- Zr6Ru5Al7 (P63/mcm): r2SCAN meta-GGA minimum Ru–Al interatomic distance 2.57 Å, minimum Zr–Ru interatomic distance 2.86 Å
- CsCl-type GdAl (Pm-3m): r2SCAN meta-GGA reflectivity (450 nm) 61 %, reflectivity (550 nm) 60 %, reflectivity (633 nm) 59 %, reflectivity (650 nm) 59 %
- F₇OsPb (P1̄): r2SCAN+rVV10 absolute value of the spin moment μ_S at the Os site (SOC included) 1.35 μ_B
- C3H14F2N2O13S2U2 (P21): r2SCAN+rVV10 average N Bader charge -1.13 e, average H Bader charge 0.33 e, average U Bader charge 3.16 e, average C Bader charge 0.20 e, average O Bader charge -1.23 e, average S Bader charge 4.10 e
- AgGe₂Y (P2₁/m): r2SCAN meta-GGA E_form -0.45 eV/atom
- Mg₇Pd (R3̄m): r2SCAN meta-GGA Pd-site V_zz 1.89 ×10²¹ V/m², (V_xx − V_yy)/V_zz at the Pd site 0.00, Pd NQCC (absolute value) 30.2 MHz, highest Pd NQR frequency 9.06 MHz
- Pd₇Sr₃Zn₂ (R3̄m): r2SCAN meta-GGA N_4d(E_F) of Sr in states/(eV·Sr atom) 0.32, N_4d(E_F) of Pd in states/(eV·Pd atom) 0.19, N_3d(E_F) of Zn in states/(eV·Zn atom) 0.008
- TaCrB2 (Amm2): r2SCAN meta-GGA Cr NQCC (absolute value) 8.51 MHz, highest Cr NQR frequency 4.42 MHz
- AmB₄O₈ (C2/c): r2SCAN shifted to the HSE06 gap theoretical optical absorption onset relative to E_g 0.04 eV, lowest photon energy with direct absorption coefficient α_dir ≥ 10 μm⁻¹ 2.07 eV, optical absorption coefficient for vertical transitions at a wavelength of 589 nm 9.6 per μm, theoretical maximum power conversion efficiency of a 0.5 μm thick solar cell from direct absorption 24.3 %
- Mg₁₇Y₂ (R3̄m): r2SCAN meta-GGA smallest magnesium–magnesium separation d_min 2.90 Å, minimum Y–Mg interatomic distance 3.49 Å
- Zr6RhZn5 (Immm): r2SCAN meta-GGA CIELAB lightness 79, colour parameter a* -1, CIELAB yellow-blue coordinate b* 4, CIELAB chroma C* 4
- CrLi₄O₁₂Po₂Sb (P1): r2SCAN meta-GGA 6p orbital population per Po atom (occupied states) 1.6, DOS-weighted average of E − E_VBM over occupied Po 6p states -4.80 eV, 2p orbital population per O atom (occupied states) 4.9, DOS-weighted average of E − E_VBM over occupied O 2p states -2.83 eV
- rhodium triiodide (RhI₃) (C2/m): r2SCAN+rVV10 ratio of bulk modulus to shear modulus 1.73, longitudinal wave velocity 2.51 km s⁻¹, transverse speed of sound 1.43 km s⁻¹, mean sound velocity v_m 1.59 km s⁻¹, Debye temp. 149 K, glass limit of κ_lat 0.29 W m⁻¹ K⁻¹
- MgO₁₆Ti₃V₅ (P1): r2SCAN+U 3d orbital population per Ti atom (occupied states) 1.9, DOS-weighted average of E − E_VBM over occupied Ti 3d states -4.89 eV, 3d orbital population per V atom (occupied states) 3.0, DOS-weighted average of E − E_VBM over occupied V 3d states -3.47 eV, 2p orbital population per O atom (occupied states) 4.9, DOS-weighted average of E − E_VBM over occupied O 2p states -4.32 eV
- lanthanum monotelluride (LaTe) (P6₃/mmc): r2SCAN+rVV10 free-carrier plasma frequency 1.45 eV, Fermi velocity v_F (rms) 3.62 ×10⁵ m/s, ρλ 91.2 ×10⁻¹⁶ Ω m², smallest principal plasma frequency 1.34 eV, ω_p,max 1.64 eV, resistivity scaling figure of merit ρλ for the best axis 73.4 ×10⁻¹⁶ Ω m²
- AuPd₃Pt (P2₁/c): r2SCAN meta-GGA average Bader volume per Pd atom 14.6 Å^3, average Bader volume per Pt atom 16.8 Å^3, average Bader volume per Au atom 16.8 Å^3
- Co₃NNi (Pm3̄m): r2SCAN meta-GGA (remark: metallic, and in good metals electrons carry most of the heat) ratio of bulk modulus to shear modulus 1.99, longitudinal wave velocity 6.59 km s⁻¹, transverse speed of sound 3.62 km s⁻¹, mean sound velocity v_m 4.03 km s⁻¹, Debye temp. 554 K, glass limit of κ_lat 1.6 W m⁻¹ K⁻¹
- O₅Se₂Y₂Zr₂ (I4/mmm): r2SCAN meta-GGA ratio of bulk modulus to shear modulus 2.33, longitudinal wave velocity 6.08 km s⁻¹, transverse speed of sound 3.18 km s⁻¹, mean sound velocity v_m 3.55 km s⁻¹, Debye temp. 408 K, glass limit of κ_lat 1.0 W m⁻¹ K⁻¹
- CoFe₂Se₄ (C2/m): r2SCAN meta-GGA free-carrier plasma frequency 1.69 eV, Fermi velocity v_F (rms) 2.58 ×10⁵ m/s, ρλ 48.2 ×10⁻¹⁶ Ω m², smallest principal plasma frequency 0.81 eV, ω_p,max 2.03 eV, resistivity scaling figure of merit ρλ for the best axis 35.5 ×10⁻¹⁶ Ω m²
- Cu₃F₁₂Rb₂Zn (R3̄m): r2SCAN meta-GGA minimum Cu–F interatomic distance 1.88 Å, minimum Zn–F interatomic distance 2.01 Å, minimum Rb–F interatomic distance 3.03 Å
- Pd12Cu3Au (P4/mmm): r2SCAN meta-GGA bulk elastic modulus 179 GPa
- MnO₁₂V₅ (C2): r2SCAN+U shear modulus μ 33.3 GPa, Young's modulus of elasticity 85.2 GPa, Poisson ratio (ν) 0.28, D_calc 3.38 g/cc, bulk modulus under hydrostatic loading 63.9 GPa, universal elastic anisotropy (A_U) 0.41
- Cd₈Ge₄Sr₃ (I4/mmm): r2SCAN meta-GGA 4d orbital population per Cd atom (occupied states) 10, occupied Cd 4d band center relative to the Fermi level -9.30 eV, 4s orbital population per Ge atom (occupied states) 1.7, occupied Ge 4s band center relative to the Fermi level -8.58 eV, 4p orbital population per Ge atom (occupied states) 4.0, occupied Ge 4p band center relative to the Fermi level -2.52 eV
- CaHfO₈P₂ (Pnma): HSE06 hybrid DFT theoretical smallest direct gap 7.19 eV, theoretical SOC-corrected band gap 7.07 eV, theoretical direct band gap with SOC 7.16 eV
- La₂S₄Zn (Pnma): r2SCAN+rVV10 ratio of bulk modulus to shear modulus 3.20, longitudinal wave velocity 4.56 km s⁻¹, transverse speed of sound 2.14 km s⁻¹, mean sound velocity v_m 2.41 km s⁻¹, Debye temp. 239 K, glass limit of κ_lat 0.54 W m⁻¹ K⁻¹
- ZnSc4N2S (P-6m2): r2SCAN meta-GGA Fermi-level density of states 0.50 per eV per atom
- LaMnCo2 (R-3m): r2SCAN meta-GGA E_form 0.09 eV/atom
- AsFrO₄Sr (P2₁/m): r2SCAN + spin-orbit coupling VB spin splitting 0.00 meV, valence-band spin-splitting constant 0.00 eV Å, conduction-band spin splitting 0.00 meV, spin-splitting parameter α of the conduction band 0.00 eV Å
- AsFeNb (F4̄3m): HSE06 hybrid DFT theoretical smallest direct gap 2.27 eV, theoretical SOC-corrected band gap 1.35 eV
- Hf₂Ir₂Sn (P4/mbm): r2SCAN meta-GGA density of states at the Fermi level with spin-orbit coupling 0.16 per eV per atom
- Ca₆RhSr₂ (Fm3̄m): r2SCAN meta-GGA 4d orbital population per Rh atom (occupied states) 9.2, occupied Rh 4d band center relative to the Fermi level -2.09 eV
- potassium trichlorocadmate (KCdCl₃) (Pnma): r2SCAN+rVV10 shifted to the HSE06 gap static refractive index n(0) 1.76, optical dielectric constant 3.10, index of refraction n for 589 nm light 1.79, optical anisotropy Δn in the long-wavelength limit 0.019, birefringence at 589 nm 0.020, Abbe coefficient 40; vs experiment: refractive index = 1.708 (powder, at 589 nm, middle principal value, grain immersion in white light)